DFT results

* Y3AuAl3Ge2 in P-62m: DFT (r2SCAN) resistivity from phonons at 300 K (in the basal plane) 66.85 μΩ cm, resistivity from phonons at 300 K (along c) 127.6 μΩ cm, electron-phonon coupling constant λ 0.786, electrons' mean free path at 300 K 3.135 nm
* BaSiN2 in I-42d: SOGGA calculated band gap 2.17 eV [expt.: BaSiN2 (Cmce): band gap 4.1 eV (powder, diffuse reflectance)]
* CsYHgF6 in P312, uniaxial strain ε = -1% along [0001]: hybrid DFT (HSE06) calculated smallest direct gap 5.423 eV
* Pt5Cd in C2/m: DFT (r2SCAN) density 19.08 g/cm³, mean distance to the nearest neighbour 2.767 Å, lattice constant a 12.39 Å, lattice constant b 2.800 Å, lattice constant c 5.601 Å, β of the conventional cell 103.0 °
* FePdAl2 in P4/mmm: TPSS density of states within about 0.2 eV of the Fermi level 0.243 states/eV per atom, mean Fermi velocity 5.501 10⁵ m/s
* Mg2HfZrN4 in P2/m, under biaxial strain of +1.2% in the (010) plane: DSH calculated smallest direct gap 2.249 eV
* MgZn3O4 in I-42m, uniaxial strain ε = +1% along [100]: PBEsol on HSE06 bands + SOC electron mobility at 300 K (mean over directions) 217.3 cm²/(V s), electron mobility at 300 K (along the stress) 219.6 cm²/(V s), electron mobility at 300 K (across the stress, on average) 216.2 cm²/(V s)
* InBPAs in P3m1: DFT-PBEsol bulk modulus 83 GPa
* Ni2AuSn2 in P3m1, external pressure of 6 GPa: BLYP density of states within about 0.2 eV of the Fermi level 0.450 states/eV per atom
* RbTaOI2Br2 in C2: rSCAN (remark: doubtful: it includes the strain energy of another functional's geometry) formation energy -1.68 eV/atom
* TiTa2Mo6 in P-31m: PET-OMat-S (machine-learned potential) elastic constant C44 85.63 GPa, Poisson's ratio (Hill average) 0.345, longitudinal speed of sound in a polycrystal 5.366 km/s, transverse speed of sound in a polycrystal 2.609 km/s, elastic Debye temperature 344.2 K
* CaLiZrIn in F-43m: SevenNet-l3i5 (machine-learned potential) bulk modulus 46 GPa